DFT results

PET-OMAD-S (machine-learned potential) predicts that CaMgGe$_2$O$_6$ (space group R$\bar{3}$) has an arithmetic mean of the Voigt and Reuss shear moduli of 65.56 GPa, an isotropic Young's modulus in the Voigt–Reuss–Hill (VRH) scheme of 164.5 GPa, a second-order elastic constant C$_{11}$ of 283.3 GPa, a second-order elastic constant C$_{12}$ of 84.03 GPa, a second-order elastic constant C$_{13}$ of 34.43 GPa and a second-order elastic constant C$_{33}$ of 174.9 GPa. DFT-PBEsol gives BeMoO4 (space group F-43m) an arithmetic mean of the Voigt and Reuss shear moduli of 27.20 GPa, an isotropic Young's modulus in the Voigt–Reuss–Hill (VRH) scheme of 73.70 GPa, a Poisson's ratio (Hill) of 0.355, a polycrystalline P-wave velocity of 7.144 km s⁻¹ and a v$_t$ (polycrystal) of 3.387 km s⁻¹. DFT-PBEsol predicts that chalcopyrite AgInTe$_2$ has an arithmetic mean of the Voigt and Reuss shear moduli of 14.39 GPa, an isotropic Young's modulus in the Voigt–Reuss–Hill (VRH) scheme of 38.96 GPa, a second-order elastic constant C$_{11}$ of 56.06 GPa, a second-order elastic constant C$_{12}$ of 38.62 GPa, a second-order elastic constant C$_{13}$ of 38.61 GPa and a second-order elastic constant C$_{33}$ of 55.90 GPa. PET-OMAD-S (machine-learned potential) gives WAl$_5$ (space group P6$_3$22) an arithmetic mean of the Voigt and Reuss shear moduli of 99.59 GPa, an isotropic Young's modulus in the Voigt–Reuss–Hill (VRH) scheme of 241.8 GPa, a second-order elastic constant C$_{11}$ of 257.3 GPa, a second-order elastic constant C$_{12}$ of 67.34 GPa, a second-order elastic constant C$_{13}$ of 83.34 GPa and a second-order elastic constant C$_{33}$ of 289.0 GPa. DFT-PBEsol predicts that Ca$_3$PCl$_3$ (space group Pm$\bar{3}$m) has an arithmetic mean of the Voigt and Reuss shear moduli of 28.81 GPa, an isotropic Young's modulus in the Voigt–Reuss–Hill (VRH) scheme of 70.84 GPa, a second-order elastic constant C$_{11}$ of 103.9 GPa, a second-order elastic constant C$_{12}$ of 13.52 GPa and a second-order elastic constant C$_{44}$ of 21.14 GPa. DFT-PBEsol gives ScAl$_2$N$_3$ (space group I$\bar{4}$m2) (-1.5% strain applied along the [110] axis) an arithmetic mean of the Voigt and Reuss shear moduli of 68.19 GPa, an isotropic Young's modulus in the Voigt–Reuss–Hill (VRH) scheme of 181.8 GPa, a strain energy of 0.917 meV atom⁻¹, a uniaxial stress (+ tensile, − compressive) of -1.605 GPa and a Poisson's ratio (Hill) of 0.333. PET-OMAD-S (machine-learned potential) predicts that La$_2$O$_2$Se (space group P$\bar{3}$m1) has an arithmetic mean of the Voigt and Reuss shear moduli of 37.74 GPa, an isotropic Young's modulus in the Voigt–Reuss–Hill (VRH) scheme of 96.63 GPa, a maximum phonon frequency at Γ (simulation cell) of 414.6 cm-1, a Poisson's ratio (Hill) of 0.280, a polycrystalline P-wave velocity of 4.414 km s⁻¹ and a v$_t$ (polycrystal) of 2.439 km s⁻¹. DFT-PBEsol gives InAl$_2$N$_3$ (space group P3m1) ((0001)-plane biaxial strain: +1.5%) an arithmetic mean of the Voigt and Reuss shear moduli of 84.11 GPa, an isotropic Young's modulus in the Voigt–Reuss–Hill (VRH) scheme of 214.4 GPa, a second-order elastic constant C$_{11}$ of 285.8 GPa, a second-order elastic constant C$_{12}$ of 91.46 GPa and a second-order elastic constant C$_{13}$ of 80.52 GPa. PET-OMAD-S (machine-learned potential) predicts that InGaN$_2$ (space group R3m) has an arithmetic mean of the Voigt and Reuss shear moduli of 67.84 GPa, an isotropic Young's modulus in the Voigt–Reuss–Hill (VRH) scheme of 176.6 GPa, a second-order elastic constant C$_{11}$ of 249.2 GPa, a second-order elastic constant C$_{12}$ of 96.71 GPa, a second-order elastic constant C$_{13}$ of 85.63 GPa and a second-order elastic constant C$_{33}$ of 303.4 GPa. PET-OMAD-S (machine-learned potential) predicts that layered LiRhO2 (space group R-3m) has an arithmetic mean of the Voigt and Reuss shear moduli of 48.14 GPa, an isotropic Young's modulus in the Voigt–Reuss–Hill (VRH) scheme of 127.5 GPa, a second-order elastic constant C$_{11}$ of 245.0 GPa, a second-order elastic constant C$_{12}$ of 116.9 GPa, a second-order elastic constant C$_{13}$ of 71.68 GPa and a second-order elastic constant C$_{33}$ of 142.2 GPa. PET-MAD-S 1.6 (machine-learned potential) predicts that CsCl-type CaPd has an arithmetic mean of the Voigt and Reuss shear moduli of 23.87 GPa, an isotropic Young's modulus in the Voigt–Reuss–Hill (VRH) scheme of 63.57 GPa, a second-order elastic constant C$_{11}$ of 91.83 GPa, a second-order elastic constant C$_{12}$ of 48.60 GPa, a second-order elastic constant C$_{44}$ of 25.50 GPa and a Poisson's ratio (Hill) of 0.332. DFT-PBEsol gives GaAl$_2$P$_2$Sb (space group I$\bar{4}$m2) an arithmetic mean of the Voigt and Reuss shear moduli of 39.26 GPa, an isotropic Young's modulus in the Voigt–Reuss–Hill (VRH) scheme of 99.70 GPa, a second-order elastic constant C$_{11}$ of 133.4 GPa, a second-order elastic constant C$_{12}$ of 28.98 GPa and a second-order elastic constant C$_{13}$ of 53.66 GPa. PET-OMAD-S (machine-learned potential) predicts that AgI (space group F-43m) has an arithmetic mean of the Voigt and Reuss shear moduli of 4.70 GPa, an isotropic Young's modulus in the Voigt–Reuss–Hill (VRH) scheme of 13.45 GPa, a second-order elastic constant C$_{11}$ of 35.37 GPa, a second-order elastic constant C$_{12}$ of 30.66 GPa, a second-order elastic constant C$_{44}$ of 7.44 GPa and a Poisson's ratio (Hill) of 0.430. In experiments on AgI (β, P63mc), the shear modulus is 4.4 GPa, the Young's modulus is 12 GPa and the Poisson's ratio is 0.4. PBE+D3(BJ) gives CdS (space group P6$_3$/mmc) an arithmetic mean of the Voigt and Reuss shear moduli of 15.17 GPa, an isotropic Young's modulus in the Voigt–Reuss–Hill (VRH) scheme of 42.65 GPa, an energy relative to wurtzite of 101.0 meV atom⁻¹, a Poisson's ratio (Hill) of 0.406 and a polycrystalline P-wave velocity of 4.058 km s⁻¹. When CdS (P63mc) is measured, the shear modulus is 15 GPa, the Poisson's ratio is 0.364 (isotropic average of measured elastic constants) and the longitudinal speed of sound is 4.5 km/s (300 K). When CdS (hexagonal, P63mc) is measured, the Young's modulus is 42 GPa (polycrystal, 293 K). DFT-PBEsol gives Sn$_3$PbSe$_4$ (space group Pm$\bar{3}$m) an arithmetic mean of the Voigt and Reuss shear moduli of 30.32 GPa, an isotropic Young's modulus in the Voigt–Reuss–Hill (VRH) scheme of 77.28 GPa, a maximum phonon frequency at Γ (simulation cell) of 110.8 cm-1, an enthalpy of mixing ΔH$_{mix}$ from the Fm$\bar{3}$m end members PbSe and SnSe of 5.819 meV atom⁻¹, a Poisson's ratio (Hill) of 0.274 and a polycrystalline P-wave velocity of 3.784 km s⁻¹. DFT-PBEsol predicts that CsCl-type CsBr has an arithmetic mean of the Voigt and Reuss shear moduli of 9.51 GPa, an isotropic Young's modulus in the Voigt–Reuss–Hill (VRH) scheme of 23.79 GPa, a second-order elastic constant C$_{11}$ of 31.24 GPa, a second-order elastic constant C$_{12}$ of 8.19 GPa and a second-order elastic constant C$_{44}$ of 8.36 GPa. In the lab, it shows a shear modulus of 9 GPa (polycrystal, 260 K, Hill average computed from single-crystal elastic constants), a Young's modulus of 22 GPa, a C11 of 30 GPa (300 K), a C12 of 8.27 GPa (CsCl type, single crystal, 286 K, adiabatic) and a C44 of 7.5 GPa (CsCl type, single crystal, 298 K). DFT-PBE predicts that rock-salt SrS (space group Fm-3m) has an arithmetic mean of the Voigt and Reuss shear moduli of 32.40 GPa, an isotropic Young's modulus in the Voigt–Reuss–Hill (VRH) scheme of 79.56 GPa, a second-order elastic constant C$_{11}$ of 108.0 GPa, a second-order elastic constant C$_{12}$ of 19.05 GPa and a second-order elastic constant C$_{44}$ of 26.15 GPa. DFT-PBEsol gives CdZnSe$_2$ (space group P$\bar{4}$m2) an arithmetic mean of the Voigt and Reuss shear moduli of 20.63 GPa, an isotropic Young's modulus in the Voigt–Reuss–Hill (VRH) scheme of 55.34 GPa, a second-order elastic constant C$_{11}$ of 90.62 GPa, a second-order elastic constant C$_{12}$ of 32.16 GPa and a second-order elastic constant C$_{13}$ of 50.15 GPa. PET-OMAD-S (machine-learned potential) predicts that KLaS$_2$ (space group R$\bar{3}$m) has an arithmetic mean of the Voigt and Reuss shear moduli of 19.37 GPa, an isotropic Young's modulus in the Voigt–Reuss–Hill (VRH) scheme of 49.38 GPa, a second-order elastic constant C$_{11}$ of 64.26 GPa, a second-order elastic constant C$_{12}$ of 24.20 GPa, a second-order elastic constant C$_{13}$ of 21.07 GPa and a second-order elastic constant C$_{33}$ of 67.91 GPa. DFT-PBEsol gives zinc-blende GaSb (space group F-43m) (+2% biaxial strain in the (110) plane) an arithmetic mean of the Voigt and Reuss shear moduli of 30.28 GPa, an isotropic Young's modulus in the Voigt–Reuss–Hill (VRH) scheme of 74.21 GPa, a strain energy of 7.079 meV atom⁻¹, a mean biaxial stress (tension positive) of 2.083 GPa, a Poisson's ratio (Hill) of 0.226 and a polycrystalline P-wave velocity of 3.972 km s⁻¹. Measurements on unstrained GaSb (F-43m) find a longitudinal speed of sound of 4.26 km/s (298 K). Measurements on unstrained GaSb (sphalerite, F-43m) find a Poisson's ratio of 0.3. Measurements on unstrained GaSb (zincblende, F-43m) find a shear modulus of 35.4 GPa (isotropic polycrystal average) and a Young's modulus of 88 GPa (isotropic polycrystal average). DFT (LDA) gives rock-salt SrO (space group Fm-3m) an arithmetic mean of the Voigt and Reuss shear moduli of 64.26 GPa, an isotropic Young's modulus in the Voigt–Reuss–Hill (VRH) scheme of 160.1 GPa, a second-order elastic constant C$_{11}$ of 210.4 GPa, a second-order elastic constant C$_{12}$ of 52.31 GPa and a second-order elastic constant C$_{44}$ of 55.92 GPa. In experiments on SrO (Fm-3m), the shear modulus is 58.1 GPa (298 K), the Young's modulus is 142.3 GPa (300 K, Hill average of single-crystal elastic constants), the C11 is 160.1 GPa (rock salt, single crystal), the C12 is 45 GPa (NaCl type, single crystal, 298 K, adiabatic) and the C44 is 55.6 GPa (rocksalt). DFT-PBEsol gives ZnCd3Te4 (space group P-43m) an arithmetic mean of the Voigt and Reuss shear moduli of 16.19 GPa, an isotropic Young's modulus in the Voigt–Reuss–Hill (VRH) scheme of 43.22 GPa, a maximum phonon frequency at Γ (simulation cell) of 166.2 cm-1, an enthalpy of mixing ΔH$_{mix}$ from the F$\bar{4}$3m end members CdTe and ZnTe of 6.656 meV atom⁻¹, a Poisson's ratio (Hill) of 0.335 and a polycrystalline P-wave velocity of 3.346 km s⁻¹. PET-MAD-S 1.6 (machine-learned potential) gives AgCuAl$_2$ (space group P3m1) an arithmetic mean of the Voigt and Reuss shear moduli of 38.63 GPa, an isotropic Young's modulus in the Voigt–Reuss–Hill (VRH) scheme of 102.5 GPa, a second-order elastic constant C$_{11}$ of 145.9 GPa, a second-order elastic constant C$_{12}$ of 70.80 GPa, a second-order elastic constant C$_{13}$ of 68.58 GPa and a second-order elastic constant C$_{33}$ of 179.2 GPa. DFT-PBEsol gives Na$_2$ClF (space group P4/mmm) an arithmetic mean of the Voigt and Reuss shear moduli of 19.19 GPa, an isotropic Young's modulus in the Voigt–Reuss–Hill (VRH) scheme of 47.87 GPa, a maximum phonon frequency at Γ (simulation cell) of 294.6 cm-1, a Poisson's ratio (Hill) of 0.247, a polycrystalline P-wave velocity of 4.975 km s⁻¹ and a v$_t$ (polycrystal) of 2.882 km s⁻¹.